Computed values

We ran SCAN on hexagonal P4O10 (R3c) and found that its computed band gap is 6.5 eV. When P4O10 (amorphous) is measured, the optical gap is 8.6 eV (UV absorption edge).
We ran HSEsol on kamiokite (Fe2Mo3O8) and found that its a is 5.704 angstrom and its unit-cell parameter c is 10.017 angstrom. As measured, Fe2Mo3O8 (P63mc) has a = 5.775, c = 10.064 Å (hexagonal polar, 1.7 K, neutron powder diffraction).
We ran r2SCAN+D3 on β-sodium ferrite (remark: in its own antiferromagnetic order) and found that its net magnetization is 0.0 μB per atom. As measured, NaFeO2 (R-3m) has a saturation moment per atom of 1.25 μB (in a saturating field, pulsed-field magnetization to 25 T).
We ran LDA on InI (Cmcm) and found that its cell volume per atom is 33 Å³ per atom. When it is measured, the volume is 37.35 Å³/atom (diffraction).
When alpha-Na2B4O7 (P-1) is calculated with PBE0, the heat of formation is -2.5 eV/atom. In the lab, it shows a formation enthalpy of -777.7 kcal/mol, or -2.594 eV/atom (298 K, crystalline).
We ran RPBE on 2H-WSe2 (P63/mmc) (remark: it relaxed far from the starting structure) and found that its heat of formation is -0.5 eV/atom. Experimentally, it has a formation enthalpy of -185.5 kJ/mol (powder, 298.15 K, fluorine combustion calorimetry).
When rock salt tin monotelluride (Fm-3m) (geometry: r2SCAN) is calculated with DD-r2SCANH, the computed direct gap Eg^dir is 0.18 eV. Experimentally, SnTe (Fm-3m) has a band gap of 0.18 eV.
When TiOBr (Pmmn) is calculated with optB88-vdW, the heat of formation is -2.3 eV/atom.
We ran vdW-DF3-opt2 on La2S3 (Pnma) and found that its cell volume per atom is 25 Å³ per atom. Measurements on it find a volume of 25.78 Å³/atom (diffraction).
When rhombohedral Li3Al2 (R-3m) is calculated with r2SCAN+D4, the a is 4.438 angstrom and the unit-cell parameter c is 14.090 angstrom. When Li3Al2 (R-3m) is measured, a = 4.508, c = 14.259 Å.
When alpha-ditantalum carbide (P-3m1) is calculated with OFR2, the cell volume per atom is 14 Å³ per atom. Experimentally, it has a volume of 13.77 Å³/atom (293 K, diffraction).
We ran BEEF-vdW on GaNb4S8 (F-43m) and found that its heat of formation is -1.0 eV/atom.
When A15 triniobium aluminide is calculated with PBEsol, the heat of formation is -0.2 eV/atom. When it is measured, the formation enthalpy is -77 kJ/mol (powder, 298 K, Knudsen effusion vapour pressure).
We ran PBE on rock-salt RbF (Fm-3m) and found that its ε(0) is 8. In experiments on it, the static permittivity is 6.48 (293 K).
When monoclinic zinc tungsten oxide is calculated with r2SCANh, the C33 is 309 GPa, the C44 is 68.8 GPa and the C66 is 26.2 GPa.
When Heusler Co2TiSn is calculated with rVV10, the spin contribution to the Co magnetic moment is 1.06 Bohr magnetons and the spin contribution to the Ti magnetic moment is 0.02 Bohr magnetons. When it is measured, the ordered moment is 1.03 μB (for Co, Moment per Co).
When rock salt barium monotelluride (cell and ions relaxed in r2SCAN+rVV10) is calculated with G0W0@r2SCAN, the computed direct gap Eg^dir is 3.39 eV.
We ran HSE06+D3 on CdI2-type cobalt dibromide (remark: D3 may have made this false) and found that its computed band gap is 3.5 eV. Experimentally, CoBr2 (P-3m1) has a band gap of 3.0 eV (film, 1 layer, scanning tunnelling spectroscopy).
We ran PBEsol on zinc blende aluminium antimonide and found that its ε(0) is 13. When AlSb (F-43m) is measured, the static permittivity is 12.04.
When tetragonal CaWO4 (calcium tungsten oxide) (I4_1/a) (geometry: r2SCAN) is calculated with HLE17, the computed direct gap Eg^dir is 4.23 eV.
When cubic iron monogermanide is calculated with r²SCAN, the shear wave velocity is 2.87 km/s and the Debye temperature is 400 K. Experimentally, FeGe (P213) has a Debye temperature of 390 K (cubic B20, single crystal, calorimetric, low-temperature specific heat).
We ran r2SCAN with independent particles and HSE06's gap, where absorption reaches 1 per μm on orthorhombic Bi6Cu3S10I (Pnma) (geometry: r2SCAN) and found that its computed optical band gap is 1.53 eV.
When monoclinic Li2WO3(TeO3) (P2_1/c) is calculated with vdW-DF-cx, the heat of formation is -2.0 eV/atom.
When L12 CrPt3 is calculated with r2SCANh, the a is 3.896 angstrom. In the lab, CrPt3 (Pm-3m) shows a = 3.873 Å (diffraction).